DFT results

We ran r²SCAN+U+rVV10 on V(C4O4)F·2H2O in P21/c, monoclinic (remark: has imaginary modes; without LO-TO splitting) and found that its maximum zone-center phonon frequency (no LO-TO splitting) is 3353 1/cm.

We ran r2SCAN on hexagonal V5Si3 (remark: without LO-TO splitting) and found that its maximum zone-center phonon frequency (no LO-TO splitting) is 489 1/cm.

We ran r2SCAN on Sc4O4Se3 in Amm2, orthorhombic (remark: has imaginary modes; without LO-TO splitting) and found that its maximum zone-center phonon frequency (no LO-TO splitting) is 547 1/cm.

We ran r2SCAN on AlVO4 in C2221 (remark: has imaginary modes; without LO-TO splitting) and found that its maximum zone-center phonon frequency (no LO-TO splitting) is 1081 1/cm.

When Cr(BF4)2 in C2/c, monoclinic is calculated with r²SCAN+U (remark: without LO-TO splitting), the maximum zone-center phonon frequency (no LO-TO splitting) is 1221 1/cm.

We ran r2SCAN on MgZnSeS in P3m1 (remark: without LO-TO splitting) and found that its maximum zone-center phonon frequency (no LO-TO splitting) is 346 1/cm.

When SrVOF5 in Pbcm, orthorhombic is calculated with r2SCAN (remark: without LO-TO splitting), the maximum zone-center phonon frequency (no LO-TO splitting) is 1082 1/cm.

When Ba5V5O14 in C2/m is calculated with r²SCAN+U (remark: has imaginary modes; without LO-TO splitting), the maximum zone-center phonon frequency (no LO-TO splitting) is 859 1/cm.

When ZnMnTeSe in R3m, rhombohedral is calculated with r²SCAN+rVV10 (remark: without LO-TO splitting), the maximum zone-center phonon frequency (no LO-TO splitting) is 217 1/cm.

When Au2SnS3 in Cmc21, orthorhombic is calculated with r²SCAN+rVV10 (remark: without LO-TO splitting), the maximum zone-center phonon frequency (no LO-TO splitting) is 386 1/cm.

When AgTaWO6 in R3, rhombohedral is calculated with r2SCAN (remark: without LO-TO splitting), the maximum zone-center phonon frequency (no LO-TO splitting) is 998 1/cm.

When MgNiO2 in I41/amd, tetragonal is calculated with r²SCAN+U (remark: without LO-TO splitting), the maximum zone-center phonon frequency (no LO-TO splitting) is 520 1/cm.

When YNbO4 in I41/amd, tetragonal is calculated with r2SCAN (remark: without LO-TO splitting), the maximum zone-center phonon frequency (no LO-TO splitting) is 907 1/cm. Experiment gives YNbO4 (M fergusonite (monoclinic), C2/c) a highest zone-centre phonon of 815 cm⁻¹ (powder, Raman-active modes only, Raman spectroscopy).

We ran r²SCAN+rVV10 on Cu2MgGeTe4 in I-42m, tetragonal (remark: without LO-TO splitting) and found that its maximum zone-center phonon frequency (no LO-TO splitting) is 267 1/cm.

When Zn2(PO4)F in C2/c, monoclinic is calculated with r2SCAN (remark: has imaginary modes; without LO-TO splitting), the maximum zone-center phonon frequency (no LO-TO splitting) is 1136 1/cm.

When Sc4GeTe4 in C2/m, monoclinic is calculated with r²SCAN+rVV10 (remark: without LO-TO splitting), the maximum zone-center phonon frequency (no LO-TO splitting) is 260 1/cm.

When Pr2Te4O11 in C2/c, monoclinic is calculated with r2SCAN (remark: without LO-TO splitting), the maximum zone-center phonon frequency (no LO-TO splitting) is 794 1/cm.

We ran r2SCAN on Ag2RuF6 in C2/m (remark: has imaginary modes; without LO-TO splitting) and found that its maximum zone-center phonon frequency (no LO-TO splitting) is 573 1/cm.

When Na3Y(BO3)2 in P21/c is calculated with r2SCAN (remark: without LO-TO splitting), the maximum zone-center phonon frequency (no LO-TO splitting) is 1387 1/cm.

When CuO in I4/m, tetragonal is calculated with r2SCAN (remark: without LO-TO splitting), the maximum zone-center phonon frequency (no LO-TO splitting) is 572 1/cm. As measured, CuO (monoclinic (tenorite), C2/c) has a highest zone-centre phonon of 625 cm⁻¹ (powder, 300 K, Raman spectroscopy).

When In(SeO3)Cl in Pbca, orthorhombic is calculated with r²SCAN+rVV10 (remark: without LO-TO splitting), the maximum zone-center phonon frequency (no LO-TO splitting) is 854 1/cm.

When Na2Li3FeO4 in Pnnm, orthorhombic is calculated with r²SCAN+U (remark: without LO-TO splitting), the maximum zone-center phonon frequency (no LO-TO splitting) is 732 1/cm.

When CrThS3 in Pnma, orthorhombic is calculated with r2SCAN (remark: without LO-TO splitting), the maximum zone-center phonon frequency (no LO-TO splitting) is 356 1/cm.

We ran r²SCAN+rVV10 on Sb4Te3 in R-3m, rhombohedral (remark: without LO-TO splitting) and found that its maximum zone-center phonon frequency (no LO-TO splitting) is 177 1/cm.